Computed values

Q: What does r²SCAN+rVV10 give for Cs2NaVSe4 (cesium sodium vanadium selenide) (space group #11)?
A: The formation enthalpy is -1.26 eV/atom.

Q: What does r²SCAN+rVV10 give for Bi3TeSe6 (space group #11)?
A: The EFG Vzz (Te) is -54.9 ×10²¹ V/m² and the quadrupole asymmetry parameter for tellurium is 0.15.

Q: What does r²SCAN+rVV10 give for La2Ru2I (lanthanum ruthenium iodide) (space group #194)?
A: The density of states at the Fermi level with spin-orbit coupling is 0.34 per eV per atom.

Q: What does r²SCAN give for the Ca-Au-In compound CaAuIn2 (space group #63)?
A: The DOS at the Fermi level is 0.27 per eV per atom.

Q: What does r²SCAN give for Sc3P (scandium phosphide) (space group #62)?
A: The reflectance trough wavelength is 400 nm and the reflectance R(λ_dip) is 30 %.

Task: estimate the r²SCAN result for YSbO4 (space group #14).
Answer: per-atom electron population of the occupied Y(4d) states 1.1, occupied Y 4d band centre relative to the VBM -2.26 eV, per-atom electron population of the occupied Sb(5s) states 0.7, occupied Sb 5s band centre relative to the VBM -7.76 eV, per-atom electron population of the occupied Sb(5p) states 1.1 and occupied Sb 5p band centre relative to the VBM -4.36 eV

Task: estimate the r²SCAN+rVV10 result for Sr2LaInTe4 (strontium lanthanum indium telluride) (space group #10).
Answer: B/G 1.79, longitudinal acoustic velocity 3.45 km/s, transverse wave speed cT 1.95 km/s, mean acoustic wave velocity 2.17 km/s, Debye temperature 195 K and theoretical minimum κL 0.37 W m⁻¹ K⁻¹

Q: What does r²SCAN give for Mg8ZnN6 (magnesium zinc nitride) (space group #193)?
A: The electron mass m* in the basal (ab) plane is 0.21 m_0 and the electron effective mass along c is 0.19 m_0.

Task: estimate the r²SCAN+U result for Ca2GdMoO6 (calcium gadolinium molybdenum oxide) (space group #14).
Answer: per-atom electron population of the occupied O(2p) states 5.0 and occupied O 2p band centre relative to the VBM -3.68 eV

Task: estimate the r²SCAN result for the Sc-Ti-Rh compound ScTiRh (space group #129).
Answer: μ0M 0.15 T and electron spin polarisation at εF 26 %

Q: What does r²SCAN+rVV10 give for ZnCaSrSbAs (space group #36)?
A: The C44 is 27.2 GPa, the C55 is 32.3 GPa and the C66 is 41.6 GPa.

Q: What does r²SCAN give for SrNiZrS3 (space group Cmcm)?
A: The C11 is 176 GPa, the C12 is 51.1 GPa, the C13 is 31.4 GPa, the C22 is 117 GPa, the C23 is 47.1 GPa and the C33 is 181 GPa.

Q: What does r²SCAN give for Ca2IrGa6 (space group C2/m)?
A: The width of the hyperbolic region is 0.00 eV and the average interband ε₂ between 800 and 2500 nm is 36.

Task: estimate the r²SCAN result for the Nb-Rh-Pd compound Nb2RhPd6 (space group #12).
Answer: per-atom electron population of the occupied Nb(4d) states 4.0, barycentre of the filled part of the Nb 4d band referenced to the Fermi energy -3.13 eV, per-atom electron population of the occupied Rh(4d) states 8.3, barycentre of the filled part of the Rh 4d band referenced to the Fermi energy -2.92 eV, per-atom electron population of the occupied Pd(4d) states 9.2 and barycentre of the filled part of the Pd 4d band referenced to the Fermi energy -3.28 eV

Task: estimate the r²SCAN result for PbAg2GeS4 (space group #40).
Answer: r2SCAN band gap before spin-orbit correction 1.72 eV
Experiment gives it a band gap of 1.82 eV (absorption onset).

Q: What does r²SCAN shifted to the HSE06 gap give for CaMg7Si8O24 (space group P1)?
A: The refractive index for 589 nm light polarised at an angle of 39° to the a-axis is 1.63, the refractive index at 589 nm for light polarized along b is 1.64 and the refractive index (589 nm, 26° from c) is 1.65.

Q: What does r²SCAN give for the La-Sc-Pt-Ga compound La2ScPt3Ga4 (space group #115)?
A: The computed Eg is 0.00 eV.

Task: estimate the r²SCAN+rVV10 result for La3CTe2 (space group C2/c).
Answer: formation enthalpy -1.25 eV/atom

Q: What does r²SCAN give for Ca3Ni2Si4 (space group C2/m)?
A: The C44 is 52.7 GPa, the C55 is 63.4 GPa, the C66 is 48.6 GPa, the C15 is -11.2 GPa, the C25 is -20.0 GPa and the C35 is -27.1 GPa.

Q: What does r²SCAN give for Na2PbPuF8 (sodium lead plutonium fluoride) (space group #47)?
A: The μ_Pu is 3.55 Bohr magnetons.

Task: estimate the r²SCAN result for lithium metaplumbate (Li2PbO3) (space group #15).
Answer: per-atom electron population of the occupied Pb(6s) states 0.9, occupied Pb 6s band centre relative to the VBM -6.60 eV, per-atom electron population of the occupied Pb(6p) states 0.9, occupied Pb 6p band centre relative to the VBM -3.07 eV, per-atom electron population of the occupied O(2p) states 5.1 and occupied O 2p band centre relative to the VBM -1.52 eV

Task: estimate the r²SCAN shifted to the HSE06 gap result for BaO2F (space group #8).
Answer: n(589 nm) nearly ⊥ ab 1.69, refractive index at 589 nm for light polarized along b 1.77 and refractive index for 589 nm light polarised at an angle of 3° to the a-axis 2.14

Task: estimate the r²SCAN result for the Sr-Ir-Sn compound SrIrSn (space group #12).
Answer: average interband ε₂ between 800 and 2500 nm 22

Q: What does r²SCAN give for Ag5SnSe6 (silver tin selenide) (space group #12)?
A: The average Ag Bader charge is 0.42 e, the average Sn Bader charge is 1.31 e and the average Se Bader charge is -0.57 e.